Crystal; Space group; Case; Method; Remark; Result; expt.
TiSi₂GeO₈; P1̄; under 4 GPa; r²SCAN; -; "longest distance from Si to its first shell of neighbours 1.832 Å; change in volume -1.434 %"; -
Bi₂Te₂Se; -; 2D sheet; PBE+D3; -; calculated smallest direct gap 1.211 eV; -
Li₂CaSiO₄ (lithium calcium silicate); P3₁21; -; GGA-PBEsol; -; volume 10.6 Å³ per atom; Li2CaSiO4 (I-42m): volume = 10.33 Å³/atom (diffraction)
Cu₃AsP₂Cl₂; Fmm2; under 6 GPa; PBE+U; -; density of states within about 0.2 eV of the Fermi level 0.238 states/eV per atom; -
Li2SrNb2O7; I4/mmm; -1.5% biaxial strain in the (001) plane; GGA-PBEsol; doubtful: the differences between the cells may be largely numerical noise or rounding; hole mass (harmonic mean over directions) 1.624 m_e; -
NiFe; P6̄m2; -; r²SCAN; -; net moment 1.68 μB per atom; Fe0.5Ni0.5 (alloy, Fm-3m): saturation moment per atom = 1.65 μB (magnetisation)
Y2Sc3Al2InN8; Pmm2; +5.4% shear strain between [100] and [010]; GGA-PBE; -; "hole mass (harmonic mean over directions) 0.430 m_e; energy relative to the unstrained cell 15.26 meV/atom; shear stress 7.610 GPa"; -
fluorite titania; -; -; DFT-LDA; -; mean electron mass 0.63 electron masses; TiO2 (anatase, I41/amd): electron mass = 1 m_e (single crystal)
Ge₂ZrTiO₆; P4mm; -; GGA-PBEsol; -; mean electron mass 0.44 electron masses; -
K3MoBr6; Fm-3m; -; GGA-PBE; -; net moment 0.30 μB per atom; -
La₂AgPbSi₂; Imm2; -; GGA-PBEsol; -; density of states within about 0.2 eV of the Fermi level 0.514 states/eV per atom; -
B₂AlP₂As; P3m1; -; GGA-PBE; -; volume 15.4 Å³ per atom; -
GeSi₂O₆; C2; +0.8% biaxial strain parallel to (100); GGA-PBEsol; -; mean electron mass 0.52 electron masses; -
BiSb₃SeTe₅; Cm; +1.2% biaxial strain parallel to (100); r²SCAN+D3(BJ); doubtful: the gap is so narrow that the bands may be crossed or inverted; calculated smallest direct gap 0.079 eV; -
LaSnPd₂; P4/mmm; -; GGA-PBE; -; calculated band gap 0.00 eV; -
NbCrN; P4/nmm; -1.2% biaxial strain parallel to (001); GGA-PBE; -; calculated band gap 0.00 eV; -
ZrSiC₂; R3m; under 7.5 GPa; GGA-PBEsol; -; volume 12.6 Å³ per atom; -
WS₂ (tungsten disulphide); -; 2D sheet, in-plane strain: +2%, biaxial; rev-vdW-DF2; -; work function 5.89 eV; -
γ''-iron mononitride; -; -; PET-OMat-S (machine-learned potential); without LO-TO splitting; top optical phonon 608 cm⁻¹; -
wurtzite CdSe; P63mc; -; PBE+D3; -; "shear modulus (Hill average) 13.40 GPa; Young's modulus (Hill average) 36.92 GPa; elastic constant C11 69.14 GPa; elastic constant C12 44.08 GPa; elastic constant C13 37.05 GPa"; shear modulus = 15.3 GPa, Young's modulus = 50 GPa, C11 = 74.6 GPa, C12 = 46.1 GPa (wurtzite), C13 = 39.26 GPa (wurtzite, single crystal, 298 K, adiabatic)
RuCoAl2; P4/mmm; -; SevenNet-0 (machine-learned potential); -; "shear modulus (Hill average) 55.79 GPa; Young's modulus (Hill average) 152.7 GPa; elastic constant C11 253.3 GPa; elastic constant C12 169.6 GPa; elastic constant C13 168.2 GPa; elastic constant C33 231.5 GPa"; -
paraelectric lithium tantalate; -; -0.75% strain applied along the [11̄00] axis; GGA-PBEsol; -; calculated smallest direct gap 3.332 eV; unstrained LiTaO3 (R3c): smallest direct gap = 4.9 eV (298 K)
α-bismuth triselenide; -; +3% (0001) biaxial strain, out-of-plane dimension fixed; PBE+D3(BJ); without LO-TO splitting; top optical phonon 166 cm⁻¹; unstrained Bi2Se3 (rhombohedral alpha, R-3m): highest zone-centre phonon = 172 cm⁻¹ (single crystal, Raman spectroscopy)
beta-tin Si; I41/amd; +1% biaxial strain in the (001) plane; GFN1-xTB (tight binding); -; volume 16.9 Å³ per atom; unstrained Si (Fd-3m): volume = 20.02 Å³/atom (298 K, diffraction)